Calculated properties

Task: estimate the PBE result for Pd₂Pt₄Ge₃ (Amm2, #38) (at the lattice parameters of Pt₄Ni₂Ge₃).
Answer: density of states within about 0.2 eV of the Fermi energy 0.252 states/eV per atom

Task: estimate the PBE result for AlIn3P4 (P-43m) (on the lattice of AlIn3As4).
Answer: mh* (harmonic average over directions) 0.089 mₑ

Task: estimate the GLLB-SC result for WMoTe4 (P-6m2).
Answer: mh* (harmonic average over directions) 0.527 mₑ

Q: What does PBE give for Cr3Ge (Pm-3n) (-3% uniaxial strain along [110], other dimensions held)?
A: The density of states within about 0.2 eV of the Fermi energy is 0.755 states/eV per atom, the energy relative to the unstrained structure is 14.76 meV per atom and the uniaxial stress (tension positive) is -13.56 GPa.

Task: estimate the PBE result for Ge₂SbBiO₅ (P3m1, #156).
Answer: calculated energy band gap 0.00 eV

Q: What does r2SCANh give for SnTiCa₂O₆ (Amm2, #38)?
A: The calculated energy band gap is 3.92 eV.

Task: estimate the MS2 result for ZrNiF₆ (Fm3̄m, #225).
Answer: magnetic moment per atom 0.25 μ_B/atom

Q: What does r2SCAN give for indium phosphate (P3₁21, #152)?
A: The atomic volume is 13.7 Å³ per atom.
Measurements on InPO4 (Cmcm) find a volume of 11.75 Å³/atom (diffraction).

Q: What does LDA (VWN) give for Ba₃AgN (P6₃/mmc, #194) (remark: doubtful)?
A: The density of states within about 0.2 eV of the Fermi energy is 0.780 states/eV per atom.

Task: estimate the PBEsol result for wurtzite gallium arsenide (P6₃mc, #186).
Answer: a-axis length 4.010 Å, c-axis length 6.609 Å, D_calc 5.218 g/cm^3, average nearest-neighbor distance ⟨dNN⟩ 2.461 Å, smallest first-neighbour distance of arsenic 2.461 Å and longest As–X distance (X = first-shell neighbor) 2.472 Å
In the lab, GaAs (P63mc) shows a = 3.989, c = 6.564 Å (powder). In the lab, GaAs (zincblende, F-43m) shows a density of 5.31 g/cm³ (300 K).

Task: estimate the MACE-MPA-0 (machine-learned potential) result for Hf3CrN4 (Pm-3m).
Answer: atomic volume 11.1 Å³ per atom

Q: What does SevenNet-0 (machine-learned potential) give for Au2ScGaS4 (P-3m1)?
A: The lowest zone-center optical phonon frequency (negative if imaginary) is 26.99 1/cm.

Task: estimate the PBE result for a free-standing 2D crystal of MgSnO₂ (in-plane εxx = εyy = +2%).
Answer: electron affinity (EA) 2.72 eV

Task: estimate the PBE+D3(BJ) result for VAsCl (P3m1, #156).
Answer: D_calc 5.141 g/cm^3, average nearest-neighbor distance ⟨dNN⟩ 2.420 Å, a-axis length 3.182 Å, c-axis length 17.83 Å and ⟨d⟩ from the Cl site to its 3 NNs 2.388 Å

Task: estimate the PBE+D3(BJ) result for Sn₃S₅Se (P3m1, #156).
Answer: lowest zone-center optical phonon frequency (negative if imaginary) 24.09 1/cm

Q: What does r2SCAN+rVV10 give for Cr2CN (P4/mmm)?
A: The calculated energy band gap is 0.00 eV.